Calculated properties

* Ba2 F6 Mg1 (I4/mmm, #139): r²SCAN+rVV10 cell volume per atom 14.5 Å3/atom
* Ir1 Li3 Pd2 (P4/mmm, #123): r2SCAN cell volume per atom 13.7 Å3/atom
* SbOF (P21/c): r²SCAN+D4 cell volume per atom 16.1 Å3/atom; vs measured: SbOF (Pnma): volume 16.62 Å³/atom (diffraction)
* LaRu2Ga2B (P4/mmm): r2SCAN cell volume per atom 16.6 Å3/atom
* Ba5Sb2Te5F6 (Pm): rev-vdW-DF2 cell volume per atom 28.0 Å3/atom
* B4 C1 Mo5 (P4̄m2, #115): r2SCAN cell volume per atom 10.4 Å3/atom
* C1 F1 N2 Sc1 (C2/c, #15): HSE06 cell volume per atom 14.0 Å3/atom
* K1 N2 Ni2 Sr1 (Pmmm, #47): r²SCAN+rVV10 cell volume per atom 17.9 Å3/atom
* Ba1 La1 Tl2 (Fm3̄m, #225): PBE cell volume per atom 35.5 Å3/atom
* Ac1 Cu1 O3 (Pm3̄m, #221): PBEsol cell volume per atom 11.8 Å3/atom
* Li1 Te3 Y1 Zn1 (Cmc2₁, #36): r²SCAN+rVV10 cell volume per atom 30.2 Å3/atom
* Na5Ir2(HF2)F10 (C2), no spin: r2SCAN cell volume per atom 13.0 Å3/atom
* Ag2 S2 Tl1 (I4/mmm, #139): r2SCAN cell volume per atom 22.6 Å3/atom
* As1 Br2 Ga3 Te2 (P3m1, #156): r²SCAN+rVV10 cell volume per atom 29.5 Å3/atom
* Li2Au (I4/mcm): r2SCAN cell volume per atom 17.9 Å3/atom
* rock salt LaAs (Fm3̄m, #225): r²SCAN+rVV10 cell volume per atom 29.4 Å3/atom; vs measured: volume 29.09 Å³/atom (diffraction)
* H3 La1 Pd1 (Pm3̄m, #221): r2SCAN cell volume per atom 11.4 Å3/atom
* C1 I3 O2 Sb1 (R32, #155): r²SCAN+D4 cell volume per atom 30.8 Å3/atom
* As2 Sr1 Zn2 (P3̄m1, #164): r2SCAN cell volume per atom 22.4 Å3/atom
* LuZnSi (P-6m2): PBEsol cell volume per atom 17.9 Å3/atom
* Bi1 Cl3 (P3̄1c, #163): r²SCAN+D4 cell volume per atom 29.0 Å3/atom; vs measured: Bi1 Cl3 (Pna21): volume 27.58 Å³/atom (diffraction)
* Au1 Cs1 Se2 (C2/c, #15): r²SCAN+rVV10 cell volume per atom 33.1 Å3/atom
* Mn2SeS (P4/nmm): r2SCAN cell volume per atom 18.6 Å3/atom
* Ga3 Th1 (Pm3̄m, #221): r2SCAN cell volume per atom 21.4 Å3/atom